First-principles data

Q: What does r2SCAN give for Nb10MoWSn4 (I-42m)?
A: The volume is 18.2 Å³/atom.

Task: estimate the MACE-MPA-0 (machine-learned potential) result for Ca2TiSiSe2O12 (C2).
Answer: volume 12.0 Å³/atom

In experiments on SrS (Fm-3m), the volume is 27.27 Å³/atom (diffraction).
Q: What does r2SCAN+D3(BJ)-ATM give for rock-salt SrS?
A: The volume is 27.2 Å³/atom.

Task: estimate the TM result for K2AgAuSeS (Cm).
Answer: volume 25.2 Å³/atom

Task: estimate the r2SCAN result for CoAg2Al2 (R3m).
Answer: volume 15.2 Å³/atom

Q: What does PET-MAD-S 1.6 (machine-learned potential) give for Pt5Se2S2 (Pc)?
A: The volume is 17.9 Å³/atom.

Q: What does r2SCAN give for BaGeO3 (P212121)?
A: The volume is 17.1 Å³/atom.

Task: estimate the SCAN+rVV10 result for ScPd6Pb2 (P-62m).
Answer: volume 17.3 Å³/atom

Task: estimate the PET-OMat-S (machine-learned potential) result for ZrIrNiAl (F-43m).
Answer: volume 15.4 Å³/atom

Q: What does r2SCAN give for IrIn (C2/m)?
A: The volume is 18.2 Å³/atom.

Task: estimate the AM05 result for Rb5CuBi2 (R-3m).
Answer: volume 41.8 Å³/atom

Q: What does r2SCAN give for CoAgAl2 (P-3m1)?
A: The volume is 14.2 Å³/atom.

Task: estimate the r2SCAN result for ZrMnZn3Cu (R3m).
Answer: volume 14.7 Å³/atom

Q: What does rev-vdW-DF2 give for Hf2ZrSnS8 (Pm)?
A: The volume is 22.5 Å³/atom.

Q: What does HSE06 give for Tl2HfBr2I4 (C2/m)?
A: The volume is 40.4 Å³/atom.

Q: What does HSE06 give for HfTiPd4O12 (C2/m)?
A: The volume is 10.6 Å³/atom.

Task: estimate the HISS result for Hf3TaSiC (Aem2).
Answer: volume 15.9 Å³/atom

Task: estimate the LDA result for MgWRh2 (P4/mmm).
Answer: volume 14.2 Å³/atom

Q: What does r2SCAN+SOC give for TaPtAl (F-43m)?
A: The volume is 18.3 Å³/atom.

Task: estimate the r2SCAN+D3(BJ) result for Ga8Se3S5 (Cm).
Answer: volume 22.6 Å³/atom

Q: What does LDA give for UIrSi3 (I4mm)?
A: The volume is 16.2 Å³/atom.

Q: What does PET-OMat-S (machine-learned potential) give for Fe5Pt4Ni (Pmmm)?
A: The volume is 12.9 Å³/atom.

Task: estimate the MACE-MPA-0 (machine-learned potential) result for Hf2AlGa5 (Cmmm).
Answer: volume 17.0 Å³/atom

Task: estimate the PET-MAD-S 1.6 (machine-learned potential) result for Zr4PtAg (P4/mmm).
Answer: volume 20.8 Å³/atom

Q: What does TPSS give for Ag5Sn (C2/m)?
A: The volume is 18.0 Å³/atom.

Task: estimate the r2SCAN result for Ti2Si3Ge (C2).
Answer: volume 14.4 Å³/atom

Q: What does r2SCAN give for Hf2ZrCu5 (I4/mmm)?
A: The volume is 15.4 Å³/atom.

Q: What does r2SCAN+D3(BJ) give for SiSSe (P21/c)?
A: The volume is 24.9 Å³/atom.

Q: What does r2SCAN+D3(BJ) give for AsSb5 (Cm)?
A: The volume is 31.6 Å³/atom.

Task: estimate the PBEsol result for Cu4Si2SeS5 (Cm).
Answer: volume 17.7 Å³/atom

Q: What does MACE-MPA-0 (machine-learned potential) give for Ca4MnHgO6 (C2/m)?
A: The volume is 13.8 Å³/atom.

Task: estimate the HSE06 result for NbMoW2 (Imm2).
Answer: volume 16.1 Å³/atom